DFT results

## rhombohedral NdCuO2 (R-3m)
r²SCAN results
bulk over shear modulus: 4.08
longitudinal sound speed: 5.18 km/s
transverse sound speed: 2.23 km/s
mean sound speed: 2.52 km/s
Debye temperature: 290 K
minimum lattice thermal conductivity: 0.80 W/(m K)

## orthorhombic Sc6IrGa5 (Cmmm)
r²SCAN results
remark: metallic, and in good metals electrons carry most of the heat
bulk over shear modulus: 2.28
longitudinal sound speed: 4.94 km/s
transverse sound speed: 2.60 km/s
mean sound speed: 2.91 km/s
Debye temperature: 329 K
minimum lattice thermal conductivity: 0.81 W/(m K)

## NiBi3 (Pnma)
r²SCAN+rVV10 results
remark: metallic, and in good metals electrons carry most of the heat
bulk over shear modulus: 2.89
longitudinal sound speed: 2.30 km/s
transverse sound speed: 1.12 km/s
mean sound speed: 1.26 km/s
Debye temperature: 126 K
minimum lattice thermal conductivity: 0.29 W/(m K)
measured: Debye temperature 144 K (orthorhombic Pnma, calorimetric, specific heat)

## Ta3C (R-3m)
r²SCAN results
remark: metallic, and in good metals electrons carry most of the heat
bulk over shear modulus: 4.62
longitudinal sound speed: 4.53 km/s
transverse sound speed: 1.86 km/s
mean sound speed: 2.10 km/s
Debye temperature: 253 K
minimum lattice thermal conductivity: 0.75 W/(m K)

## tetragonal ZrCuGa2 (P4/mmm)
r²SCAN results
remark: metallic, and in good metals electrons carry most of the heat
bulk over shear modulus: 1.70
longitudinal sound speed: 5.34 km/s
transverse sound speed: 3.07 km/s
mean sound speed: 3.41 km/s
Debye temperature: 402 K
minimum lattice thermal conductivity: 1.0 W/(m K)

## rhombohedral LiDyS2 (R-3m)
r²SCAN results
bulk over shear modulus: 1.65
longitudinal sound speed: 4.44 km/s
transverse sound speed: 2.57 km/s
mean sound speed: 2.85 km/s
Debye temperature: 311 K
minimum lattice thermal conductivity: 0.72 W/(m K)

## RhSi2O(PO4)3 (P321)
r²SCAN results
bulk over shear modulus: 1.11
longitudinal sound speed: 5.81 km/s
transverse sound speed: 3.72 km/s
mean sound speed: 4.08 km/s
Debye temperature: 515 K
minimum lattice thermal conductivity: 1.3 W/(m K)

## trigonal RbSbTeO6 (P312)
r²SCAN results
bulk over shear modulus: 2.05
longitudinal sound speed: 4.48 km/s
transverse sound speed: 2.43 km/s
mean sound speed: 2.72 km/s
Debye temperature: 315 K
minimum lattice thermal conductivity: 0.79 W/(m K)

## CaIn2Se4 (I422)
r²SCAN+rVV10 results
bulk over shear modulus: 2.33
longitudinal sound speed: 3.34 km/s
transverse sound speed: 1.75 km/s
mean sound speed: 1.95 km/s
Debye temperature: 193 K
minimum lattice thermal conductivity: 0.42 W/(m K)

## Ti4NiZn5 (P4/mmm)
r²SCAN results
remark: metallic, and in good metals electrons carry most of the heat
bulk over shear modulus: 1.97
longitudinal sound speed: 5.59 km/s
transverse sound speed: 3.08 km/s
mean sound speed: 3.43 km/s
Debye temperature: 418 K
minimum lattice thermal conductivity: 1.1 W/(m K)

## MgInSn6 (P4/mmm)
r²SCAN results
remark: metallic, and in good metals electrons carry most of the heat
bulk over shear modulus: 7.72
longitudinal sound speed: 2.94 km/s
transverse sound speed: 0.98 km/s
mean sound speed: 1.11 km/s
Debye temperature: 111 K
minimum lattice thermal conductivity: 0.31 W/(m K)

## C11H15ClN4 (P21)
r²SCAN+rVV10 results
bulk over shear modulus: 3.09
longitudinal sound speed: 3.74 km/s
transverse sound speed: 1.78 km/s
mean sound speed: 2.00 km/s
Debye temperature: 281 K
minimum lattice thermal conductivity: 0.90 W/(m K)

## aragonite (calcium carbonate)
r²SCAN results
bulk over shear modulus: 2.00
longitudinal sound speed: 6.59 km/s
transverse sound speed: 3.61 km/s
mean sound speed: 4.03 km/s
Debye temperature: 536 K
minimum lattice thermal conductivity: 1.5 W/(m K)
measured: transverse speed of sound 3.6 km/s (aragonite); CaCO3 (R-3c): Debye temperature 495 K (298 K, from elastic constants, sound velocities); CaCO3 (calcite, R-3c): longitudinal speed of sound 6.53 km/s

## La6Pd6P17 (I-43m)
r²SCAN results
remark: metallic, and in good metals electrons carry most of the heat
bulk over shear modulus: 1.90
longitudinal sound speed: 5.44 km/s
transverse sound speed: 3.03 km/s
mean sound speed: 3.37 km/s
Debye temperature: 371 K
minimum lattice thermal conductivity: 0.87 W/(m K)

## monoclinic calcium metaniobate (C2/m)
r²SCAN results
bulk over shear modulus: 1.98
longitudinal sound speed: 6.31 km/s
transverse sound speed: 3.47 km/s
mean sound speed: 3.86 km/s
Debye temperature: 480 K
minimum lattice thermal conductivity: 1.3 W/(m K)

## rhombohedral Sc4NiPt2Zn (R-3m)
r²SCAN results
remark: metallic, and in good metals electrons carry most of the heat
bulk over shear modulus: 3.27
longitudinal sound speed: 4.60 km/s
transverse sound speed: 2.14 km/s
mean sound speed: 2.41 km/s
Debye temperature: 278 K
minimum lattice thermal conductivity: 0.74 W/(m K)

## monoclinic ZnGa5Al6 (C2/m)
r²SCAN results
remark: metallic, and in good metals electrons carry most of the heat
bulk over shear modulus: 5.07
longitudinal sound speed: 4.43 km/s
transverse sound speed: 1.75 km/s
mean sound speed: 1.98 km/s
Debye temperature: 233 K
minimum lattice thermal conductivity: 0.69 W/(m K)

## Ca2Au3In4 (Pnma)
r²SCAN results
remark: metallic, and in good metals electrons carry most of the heat
bulk over shear modulus: 3.05
longitudinal sound speed: 3.30 km/s
transverse sound speed: 1.58 km/s
mean sound speed: 1.77 km/s
Debye temperature: 185 K
minimum lattice thermal conductivity: 0.44 W/(m K)

## rhombohedral CaCu5 (R32)
r²SCAN results
remark: metallic, and in good metals electrons carry most of the heat
bulk over shear modulus: 8.27
longitudinal sound speed: 3.87 km/s
transverse sound speed: 1.25 km/s
mean sound speed: 1.42 km/s
Debye temperature: 175 K
minimum lattice thermal conductivity: 0.61 W/(m K)

## tetragonal LaCuTa2O7Cl (P4/mmm)
r²SCAN results
bulk over shear modulus: 2.79
longitudinal sound speed: 6.01 km/s
transverse sound speed: 2.96 km/s
mean sound speed: 3.33 km/s
Debye temperature: 405 K
minimum lattice thermal conductivity: 1.1 W/(m K)

## monoclinic Sr2Ca3As4 (P2_1/c)
r²SCAN+rVV10 results
bulk over shear modulus: 1.51
longitudinal sound speed: 4.70 km/s
transverse sound speed: 2.79 km/s
mean sound speed: 3.08 km/s
Debye temperature: 308 K
minimum lattice thermal conductivity: 0.64 W/(m K)

## orthorhombic HfSnO4 (Cmmm)
r²SCAN results
bulk over shear modulus: 2.09
longitudinal sound speed: 6.62 km/s
transverse sound speed: 3.58 km/s
mean sound speed: 3.99 km/s
Debye temperature: 514 K
minimum lattice thermal conductivity: 1.4 W/(m K)

## CrZrSnO6 (P42nm)
r²SCAN+U results
bulk over shear modulus: 2.40
longitudinal sound speed: 7.72 km/s
transverse sound speed: 4.00 km/s
mean sound speed: 4.47 km/s
Debye temperature: 590 K
minimum lattice thermal conductivity: 1.7 W/(m K)

## orthorhombic Ca3Au2Si3 (Cmcm)
r²SCAN results
remark: metallic, and in good metals electrons carry most of the heat
bulk over shear modulus: 1.32
longitudinal sound speed: 4.18 km/s
transverse sound speed: 2.57 km/s
mean sound speed: 2.84 km/s
Debye temperature: 301 K
minimum lattice thermal conductivity: 0.66 W/(m K)

## MgHfF6 (Fm-3m)
r²SCAN results
bulk over shear modulus: 2.04
longitudinal sound speed: 5.73 km/s
transverse sound speed: 3.12 km/s
mean sound speed: 3.48 km/s
Debye temperature: 414 K
minimum lattice thermal conductivity: 1.1 W/(m K)

## rhombohedral Ti3Fe8Sn (R3m)
r²SCAN results
remark: metallic, and in good metals electrons carry most of the heat
bulk over shear modulus: 1.62
longitudinal sound speed: 5.91 km/s
transverse sound speed: 3.44 km/s
mean sound speed: 3.82 km/s
Debye temperature: 476 K
minimum lattice thermal conductivity: 1.2 W/(m K)

## monoclinic Au2InSn2 (P2_1/m)
r²SCAN results
remark: metallic, and in good metals electrons carry most of the heat
bulk over shear modulus: 4.96
longitudinal sound speed: 2.78 km/s
transverse sound speed: 1.11 km/s
mean sound speed: 1.25 km/s
Debye temperature: 130 K
minimum lattice thermal conductivity: 0.34 W/(m K)

## rhombohedral SrCaIrGa (R3m)
r²SCAN+rVV10 results
remark: metallic, and in good metals electrons carry most of the heat
bulk over shear modulus: 3.01
longitudinal sound speed: 2.96 km/s
transverse sound speed: 1.42 km/s
mean sound speed: 1.60 km/s
Debye temperature: 153 K
minimum lattice thermal conductivity: 0.33 W/(m K)

## Pd5InAl (P4/mmm)
r²SCAN results
remark: metallic, and in good metals electrons carry most of the heat
bulk over shear modulus: 3.39
longitudinal sound speed: 4.59 km/s
transverse sound speed: 2.11 km/s
mean sound speed: 2.38 km/s
Debye temperature: 281 K
minimum lattice thermal conductivity: 0.77 W/(m K)

## triclinic C22H15Cl2O6P (P1)
r²SCAN+rVV10 results
bulk over shear modulus: 2.33
longitudinal sound speed: 3.49 km/s
transverse sound speed: 1.83 km/s
mean sound speed: 2.04 km/s
Debye temperature: 273 K
minimum lattice thermal conductivity: 0.80 W/(m K)

## monoclinic Ba2PH (P2_1/c)
r²SCAN+rVV10 results
bulk over shear modulus: 1.78
longitudinal sound speed: 3.62 km/s
transverse sound speed: 2.05 km/s
mean sound speed: 2.28 km/s
Debye temperature: 221 K
minimum lattice thermal conductivity: 0.45 W/(m K)

## orthorhombic PrPd2Ga (Pnma)
r²SCAN results
remark: metallic, and in good metals electrons carry most of the heat
bulk over shear modulus: 3.16
longitudinal sound speed: 4.10 km/s
transverse sound speed: 1.93 km/s
mean sound speed: 2.17 km/s
Debye temperature: 241 K
minimum lattice thermal conductivity: 0.61 W/(m K)